Calculated properties

monoclinic Zr<sub>2</sub>PtNiSi<sub>4</sub> (space group Pm), (100) plane strained biaxially by -1.5% by TPSS → density of electronic states g(E) within roughly 0.2 eV on either side of the Fermi level 0.535 states/eV per atom
ilmenite NiTiO3 (space group R-3), +2% uniaxial strain along [0001] by PBEsol+SOC → maximum site-projected spin moment 1.517 μB, magnitude of the largest atomic orbital magnetic moment 0.149 μB [observed: unstrained NiTiO3 (R-3): ordered moment = 2.3 μB (for Ni, neutron diffraction)]
orthorhombic C<sub>6</sub>H<sub>6</sub>O<sub>7</sub> (space group P2<sub>1</sub>2<sub>1</sub>2<sub>1</sub>), pressure: 0.5 GPa by PET-MAD-S 1.6+D3(BJ) (machine-learned potential) → volume per atom 9.0 Å³/atom [observed: C6H6O7 (P212121) at ambient pressure: volume = 9.64 Å³/atom (292 K, diffraction)]
hexagonal Y<sub>3</sub>PdNiCuSi<sub>3</sub> (space group P-6), (0001) plane strained biaxially by -2.4% by HISS → density of electronic states g(E) within roughly 0.2 eV on either side of the Fermi level 0.224 states/eV per atom, E<sub>strain</sub> 10.36 meV/atom, average in-plane normal stress (+ tensile, − compressive) -4.187 GPa
BaMgBiF (space group P4/nmm) by DFT-PBEsol → electron effective mass 0.33 m0
KHgN₃O₆ (space group R3) by CAM-B3LYP → calculated band gap 6.08 eV
Mo3Mg (space group Pm-3n) by DFT (r2SCAN) → volumetric mass density 8.217 g/cc, average nearest-neighbor distance ⟨d<sub>NN</sub>⟩ 2.582 Å, lattice parameter a 5.015 Å, avg. NN distance at the Mg site (12 neighbors) 2.804 Å
Bi2O2Se (space group I4/mmm), +0.75% uniaxial strain along [100] by DFT (r2SCAN) → volume per atom 18.7 Å³/atom [observed: unstrained Bi2O2Se (I4/mmm): volume = 18.49 Å³/atom (diffraction)]
cubic PdAu (space group Fd-3m) by DFT (r2SCAN) → relative energy E<sub>rel</sub> (reference: R-3m ordering) -0.687 meV/atom
α-Sr<sub>2</sub>CrO<sub>4</sub> (space group I4/mmm), magnetic moments in a 120° spiral by DFT-PBEsol → density of electronic states g(E) within roughly 0.4 eV on either side of the Fermi level 0.441 states/eV per atom, maximum site-projected spin moment 1.375 μB, energy relative to the ferromagnetically initialized state 18.90 meV per Cr atom
orthorhombic ordered In<sub>0.75</sub>Ga<sub>0.25</sub>P (space group Amm2), (001) plane strained biaxially by +2.25% by DFT (r2SCAN) → hole effective mass (harmonic mean over directions) 0.178 m0, E<sub>strain</sub> 7.541 meV/atom, average in-plane normal stress (+ tensile, − compressive) 2.181 GPa
tetragonal MgGeBi<sub>2</sub> (space group P4/mmm) by PET-OMat-S (machine-learned potential) → bulk elastic modulus 47 GPa